Calculated properties

- BSi₂P (space group I4̄2d): HSE06 cell length a 4.957 angstrom, lattice constant c 9.847 angstrom, crystallographic density D_x 2.689 g/cc, mean nearest-neighbor separation 2.081 angstrom, Si–neighbour distance averaged over the 2 closest atoms 2.011 angstrom
- MgZn₂Ga₂O₆ (space group R3m): r2SCAN (remark: without LO-TO splitting) highest Γ-point phonon frequency 675 1/cm
- RhAg₄ (space group I4/m), uniaxial [001] strain of -2.4%: PET-OMat-S (machine-learned potential) (remark: without LO-TO splitting) highest Γ-point phonon frequency 164 1/cm
- ScCo2Sn (space group Fm-3m), +1.5% biaxial strain in the (001) plane: r2SCAN (remark: without LO-TO splitting) highest Γ-point phonon frequency 268 1/cm
- L12 VIr₃: LDA near-Fermi-level density of states (DOS, window half-width ≈ 0.2 eV) 0.559 states/eV per atom, ⟨v_F⟩ 4.828 10⁵ m/s
- TeSeO₆ (space group R3̄), 1/1 superlattice: PET-MAD-S 1.6 (machine-learned potential) B_0 132 GPa
- V₂SiMoC₄ (space group P3m1): PBEsol volume 11.3 Å³ per atom
- NaLi₂GaI₄ (space group I4/mmm): LDA (remark: doubtful: the cell and its end members may not have kept one structure) energy relative to the composition-weighted average of Na₃GaI₄ and Li₃GaI₄ in their I4/mmm forms 15.54 meV per atom
- TaWGe₂ (space group Pm): LDA volume 16.0 Å³ per atom
- HP-Bi₂O₃ (space group P31c), +0.8% equibiaxial strain in (0001): r2SCAN direction-averaged optical dielectric constant 6.271, zero-frequency electronic refractive index (directional average) 2.504, refractive index difference n_e − n_o 0.046 [experimental value: unstrained Bi2O3 (P21/c): refractive index = 2.48 (at 580 nm)]
- Hf2SnSe6 (space group P-3m1): N12-SX calculated lowest direct bandgap 1.810 eV
- Ti2Si3C5 (space group P3m1): evGW0@r²SCAN calculated E_g 1.42 eV
- CuIn2 (space group R-3m): r2SCAN near-Fermi-level density of states (DOS, window half-width ≈ 0.2 eV) 0.396 states/eV per atom, ⟨v_F⟩ 12.03 10⁵ m/s
- Sn2Cd3SSe4 (space group Imm2), on the lattice of Zn2Cd3SSe4: r²SCANh calculated lowest direct bandgap 1.453 eV
- ordered Sn₀.₆Ge₀.₂Si₀.₂ (space group R3m): GFN1-xTB (tight binding) B_0 64 GPa
- stannite Cu₂MnSnS₄, +1.5% equibiaxial strain in (110): BEEF-vdW near-Fermi-level density of states (DOS, window half-width ≈ 0.2 eV) 0.082 states/eV per atom, spin polarization near E_F 51.00 %, largest atomic spin magnetic moment 4.228 Bohr magnetons, strain energy E_s 2.950 meV per atom, avg. in-plane stress (+ = tension) 1.574 GPa [experimental value: unstrained Cu2MnSnS4 (I-42m): ordered moment = 4.28 μB (single crystal, for Mn, 2 K, single-crystal neutron diffraction)]